First-principles data

ordered HgS0.5Te0.5 [P3m1], +2% biaxial strain in (0001), no Poisson relaxation
functional: r2SCAN
nearest-neighbor distance averaged over all atoms: 2.691 Å
minimum first-shell distance around Te: 2.827 Å
distance from Te to its farthest first-shell neighbor: 2.869 Å

hexagonal GeO2
functional: MACE-MPA-0 (machine-learned potential)
cell volume per atom: 14.4 Å³ per atom
measured: volume = 13.54 Å³/atom (298 K, diffraction)

Cu3TeS3Cl [R3m], +0.8% isotropic strain within the (0001) plane
functional: SevenNet-0 (machine-learned potential)
strain energy: 0.163 meV per atom
average in-plane normal stress (+ tensile, − compressive): 0.221 GPa

NbSnS4 [P-6m2]
functional: PBE
remark: doubtful: it includes the strain energy of another functional's geometry
heat of formation: -0.54 eV/atom

InGa2Al3N6 [Cm], at 16 GPa
functional: r2SCAN
remark: doubtful
hole effective mass mh* harmonically averaged over directions: 0.847 m_e

KSnO3 [P4mm], +1.8% shear, axes [100] and [001]
functional: PBE
DOS near EF (about ±0.2 eV): 0.985 states/eV per atom
strain energy: 0.337 meV per atom
shearing stress (τ): 0.344 GPa

ordered In1.5Al0.5O3 [R3], +1.6% isotropic strain within the (0001) plane
functional: PBE
me*: 0.18 m_e

RuNi2Al [Fm-3m]
functional: PBEsol
mass density: 8.488 g/cm3
nearest-neighbor distance averaged over all atoms: 2.498 Å
unit-cell edge length a: 5.770 Å
average of the 8 shortest interatomic distances from the Ru site: 2.498 Å

KCuI3 [P6_3/mmc]
functional: PBEsol
heat of formation: -0.77 eV/atom

K2SeBr6 [Fm-3m], under uniaxial strain of +2% in the [110] direction
functional: MACE-MPA-0+D3(BJ) (machine-learned potential)
strain energy: 0.688 meV per atom
stress along the uniaxial loading direction (positive for tension): 0.330 GPa

MoRe6Co [P-6m2]
functional: PBE
remark: doubtful: it includes the strain energy of another functional's geometry
heat of formation: 0.08 eV/atom

Fe3Sn [P6_3/mmc], spin-unpolarized
functional: r2SCAN
computed band-gap energy: 0.00 eV

Mg3SSeTe [P3m1], under uniaxial strain of +0.5% in the [11-20] direction
functional: r2SCAN+rVV10
me*: 0.23 m_e

HfSSe, 2D slab, both in-plane lattice constants changed by +0.8%
functional: PW91
lowest ω_opt(Γ) (< 0 if imaginary): 101.3 1/cm

TeO2 [P2_12_12_1]
functional: SCAN
computed smallest valence-to-conduction band gap at the same k-point: 3.334 eV
measured: TeO2 (alpha-TeO2 (paratellurite), P41212): smallest direct gap = 3.79 eV (powder, diffuse reflectance spectroscopy)

Ag3Fe2TaO6 [C2/m]
functional: r2SCAN
max. atomic spin moment ms: 3.670 μB